DFT results

DFT (PBEsol) run on Mg1 S1 (P63mc, no. 186), -0.75% biaxial strain in the (11-20) plane (remark: without LO-TO splitting) finished: highest Γ-point phonon frequency = 395 cm^-1 [observed: unstrained Mg1 S1 (Fm-3m): highest zone-centre phonon = 240 cm⁻¹ (infrared spectroscopy)]
DFT (PBE) run on Cd1 Cu1 S2 (R3m, no. 160) (remark: without LO-TO splitting) finished: highest Γ-point phonon frequency = 298 cm^-1
r2SCAN meta-GGA run on InAl2BP4 (P3m1), -0.75% uniaxial strain along [0001] (remark: without LO-TO splitting) finished: highest Γ-point phonon frequency = 702 cm^-1
MACE-MPA-0 (machine-learned potential) run on Ca2LaNbO6 (P4/mmm) (remark: without LO-TO splitting) finished: highest Γ-point phonon frequency = 733 cm^-1